Simulation summary

Formula & Symmetry & Case & Method & Remark & Result & experimental value \\
\hline
monoclinic ordered GeS0.25Se0.75 & #6 & -1% [010] uniaxial strain & PBE0 & - & theoretical direct gap E_g,dir 2.208 eV & - \\
rhombohedral Tl2BaSe2O8 & #166 & +1.8% [0001]/[11-20] shear strain & DD-r2SCANH & - & theoretical direct gap E_g,dir 7.048 eV & - \\
orthorhombic ordered CsRbTe0.5Se0.5 & #74 & - & vdW-DF & - & theoretical direct gap E_g,dir 1.857 eV & - \\
monoclinic ordered NaI1.5Br0.5 & #12 & - & DD-RSH-CAM & - & theoretical direct gap E_g,dir 3.487 eV & - \\
tetragonal CdRb2GeSe4 & #82 & +1.5% [100]/[001] shear strain & evGW0@r2SCAN & - & theoretical direct gap E_g,dir 3.160 eV & - \\
orthorhombic SrBa2Li3AsSb2 & #38 & - & hybrid DFT (HSE06) & - & theoretical direct gap E_g,dir 1.466 eV & - \\
rhombohedral ZrBiLaPbO6 & #146 & - & r2SCANh & - & theoretical direct gap E_g,dir 3.855 eV; median optical transition energy 7.707 eV & - \\
scheelite-type barium molybdate & - & +3% equibiaxial strain in (001), other strain components zero & DFT (r2SCAN) & - & theoretical direct gap E_g,dir 4.430 eV & unstrained BaMoO4 (I41/a): band gap = 4.43 eV (Urbach fit of absorption edge) \\
monoclinic ordered HfSe1.25S0.75 & #6 & ordered, space group Pm, 46% unlike pairs & RS-DDH & - & theoretical direct gap E_g,dir 1.248 eV & - \\
monoclinic Cu2SiSe3 & #9 & +3% (100) biaxial strain & PBEsol+D3(BJ) & - & theoretical direct gap E_g,dir 0.158 eV & - \\
monoclinic ZnAg2GeSe2Te2 & #5 & - & HSE12 & - & theoretical direct gap E_g,dir 0.859 eV & - \\
trigonal BiSH & #156 & using the BiSF cell parameters & HSEsol & - & theoretical direct gap E_g,dir 1.484 eV & - \\
monoclinic indium monoselenide & #12 & -2% [100] uniaxial strain & HSE06+D3 & doubtful: the k-points may have missed a band edge, or a crossing of bands & theoretical direct gap E_g,dir 2.169 eV & unstrained InSe (layered): smallest direct gap = 1.42 eV (optical) \\
CaH2 & Fm-3m & +1% biaxial strain in the (001) plane & r2SCAN0 & - & theoretical direct gap E_g,dir 5.234 eV; energy relative to the unstrained structure 0.719 meV atom⁻¹; mean in-plane stress σ_∥ (positive = tensile) 1.114 GPa & - \\
Sn2SeTe & Pmn21 & +0.8% uniaxial strain along [100] & DFT (r2SCAN) & - & theoretical direct gap E_g,dir 0.947 eV & - \\
tetragonal ordered Mg0.25Hg0.5Zn0.25Te & #115 & -0.5% [001] uniaxial strain & DD-RSH-CAM & - & theoretical direct gap E_g,dir 1.323 eV & - \\